Calculated properties

At the mBEEF level, Si substituting for In in Mg2Ni3In3 (space group P63/mcm) (1 in 12) shows a density of states within about 0.4 eV of the Fermi energy of 0.366 states/eV per atom. According to HSE06, In$_{3}$Se (space group R$\bar{3}$m, no. 166) has a density of states within about 0.2 eV of the Fermi energy of 0.337 states/eV per atom and an average v$_{F}$ of 9.682 10⁵ m/s. According to PBEsol, CaCu8As4 (space group I4/m) has a V/N of 15.1 Å³ per atom. According to v2-sregTM, a (001)-oriented Au$_{2}$Mg$_{4}$Ca surface (space group P4$_{2}$/mnm, no. 136) (slab thickness = 6.7 Å) has an electron work function of 3.58 eV. At the r²SCAN level, BaSi2 (space group P6/mmm) shows a unit-cell parameter a of 4.118 Å and a unit cell dimension c of 5.116 Å. In experiments on BaSi2 (P6/mmm), a = 4.39, c = 4.83 Å (diffraction). According to HISS+SOC, a (110)-oriented Ni$_{3}$La$_{2}$Si$_{2}$ surface (space group C2/m, no. 12) (slab thickness = 10.4 Å) has an electron work function of 3.00 eV. According to LDA, a neutral vacant Cd site (Va$_{\mathrm{Cd}}$) (site 5 of 8) in ordered CdS$_{0.375}$Se$_{0.625}$ (space group P3m1, no. 156) (48-atom simulation cell) (remark: doubtful) has a total magnetic moment per cell of 0.373 μ_B and a maximum site-projected spin moment of 0.130 μ_B. According to BLYP, Bi substituting for Al (site 1 of 7) in MoAl4 (space group Cm) (2.08% Bi) has a density of states within about 0.4 eV of the Fermi energy of 0.293 states/eV per atom. At the HSE06 level, the (110) surface of Cs2Pt2NiSe4 (space group Fmmm) (11.3 Å film) shows a theoretical band-gap energy of 0.00 eV. At the HSE06 level, Ge substituting for O (Ge$_{\mathrm{O}}$) (site 3 of 3) in β-yttrium disilicate (space group C2/m, no. 12) (dopant: Ge, 4.76%) shows a theoretical widest gap in the density of states around E$_{F}$ of 2.330 eV and a theoretical ε(lowest unoccupied) − ε(highest occupied) of 2.330 eV. According to r²SCAN+SOC, a (100)-oriented Ru$_{2}$PuSi$_{2}$ surface (space group I4/mmm, no. 139) (slab thickness = 4.1 Å) has a net spin moment of 0.91 μB/atom. According to r²SCAN, Li substituting for Ce in CeFe2P2 (space group I4/mmm) (1 in 5) has a substitutional energy of 2.30 eV. According to LAK, a (001)-oriented ordered Ga$_{0.2}$Al$_{0.8}$N surface (space group Immm, no. 71) (slab thickness = 14.4 Å) has a theoretical minimum direct energy gap of 1.667 eV. At the LDA level, a (110)-oriented Ni$_{2}$MgSb surface (space group Fm$\bar{3}$m, no. 225) (slab thickness = 4.3 Å) (remark: doubtful: it includes the strain energy of another functional's geometry) shows a surface energy γ of 0.96 J m⁻². At the r²SCAN level, the (100) surface of SnGe2 (space group I-4m2) (8.4 Å film, hydrogen-capped) shows an electron affinity χ of 3.84 eV. According to PBEsol, a neutral Ni interstitial in Rb2NiBr4Cl2 (space group I4/mmm) (36-atom cell, from the pure elements) (remark: doubtful) has a formation energy E$_{f}$ of -0.70 eV. At the r²SCAN+SOC level, a (001)-oriented rock salt zirconium nitride surface (slab thickness = 9.1 Å) shows an electron work function of 1.98 eV. Experiment gives ZrN (Fm-3m) a work function of 3.9 eV. At the r²SCAN+D3(BJ) level, a two-dimensional structure of ScSe$_{2}$ (space group P$\bar{1}$, no. 2) (thickness of 3 layers) (remark: doubtful) shows a CBM effective mass of 1.31 mₑ. According to PET-OMat-S+D3(BJ) (machine-learned potential), GaCoCr$_{2}$O$_{6}$ (space group R3, no. 146) has a Hill-averaged shear modulus G$_{H}$ of 107.6 GPa, an E$_{VRH}$ of 275.1 GPa, a C$_{11}$ of 355.8 GPa, a C$_{12}$ of 146.3 GPa, a C$_{13}$ of 138.6 GPa and a C$_{33}$ of 307.4 GPa. At the HLE16 level, a (110)-oriented GaAgOS surface (space group P2$_{1}$/c, no. 14) (slab thickness = 9.2 Å) shows a theoretical band-gap energy of 2.40 eV. According to r²SCAN, Ge substituting for As (Ge$_{\mathrm{As}}$) (site 1 of 4) in GaIn$_{5}$As$_{4}$Sb$_{2}$ (space group P3m1, no. 156) (1/12 substitution) has a unit-cell parameter a of 4.367 Å, a unit cell dimension c of 21.58 Å, an average nearest-neighbor distance at the 4-coordinate dopant site of 2.612 Å and a volume change per atom of -0.128 %. According to MACE-MPA-0 (machine-learned potential), Bi$_{3}$ScS$_{6}$ (space group R$\bar{3}$, no. 148) has a C$_{44}$ of 17.38 GPa and a Poisson's ratio (Voigt–Reuss–Hill average) of 0.372. According to rMS-RPBEl, S substituting for O (S$_{\mathrm{O}}$) (next to 2 Hf and 1 W) in TiWHf$_{2}$O$_{8}$ (space group C2, no. 5) (1/24 substitution) (remark: doubtful: the cells may differ in a second way, such as a distortion that only some of them made, so their differences needn't come from the stated change) has a density of states within about 0.4 eV of the Fermi energy of 0.280 states/eV per atom, a spin polarization ratio near the Fermi energy of 71.96 % and a maximum site-projected spin moment of 1.481 μ_B. According to PET-OMat-S (machine-learned potential), GaZn$_{7}$Ca$_{2}$ (space group P$\bar{4}$m2, no. 115) has a C$_{44}$ of 20.42 GPa and a Poisson's ratio (Voigt–Reuss–Hill average) of 0.361. According to r²SCAN-L, Zn$_{2}$NiO$_{4}$ (space group Imma, no. 74) has a density of states within about 0.4 eV of the Fermi energy of 0.366 states/eV per atom. At the optB88-vdW level, NbTa$_{5}$ (space group R$\bar{3}$m, no. 166) shows a theoretical band-gap energy of 0.00 eV. According to r²SCAN, a neutral vacant Mg site (Va$_{\mathrm{Mg}}$) (site 3 of 3) in In$_{6}$Mg$_{6}$Sr (space group C2/m, no. 12) (26-atom cell, chemical potentials of the pure elements) (remark: doubtful) has a formation energy E$_{f}$ of 0.68 eV. At the r²SCAN+rVV10 level, Si substituting for N (Si$_{\mathrm{N}}$) (site 3 of 7) in Sc$_{4}$Y$_{3}$N$_{7}$ (space group Imm2, no. 44) (1/14 substitution) shows a theoretical ε(lowest unoccupied) − ε(highest occupied) of 0.000 eV. According to TASK, CdSbO2F (space group P21/m) has a theoretical band-gap energy of 3.46 eV. At the r²SCAN+D3(BJ)-ATM level, TaTiO$_{4}$ (space group P2/c, no. 13) shows a theoretical band-gap energy of 0.00 eV. At the HSE06 level, a (10$\bar{1}$0)-oriented V$_{7}$Ti$_{5}$ surface (space group P$\bar{3}$m1, no. 164) (slab thickness = 12.9 Å) (remark: doubtful: it includes the strain energy of another functional's geometry) shows a surface energy γ of 1.75 J m⁻². According to AM05, Hg$_{3}$PbTe$_{4}$ (space group P$\bar{4}$3m, no. 215) has a theoretical ε(lowest unoccupied) − ε(highest occupied) of 0.038 eV.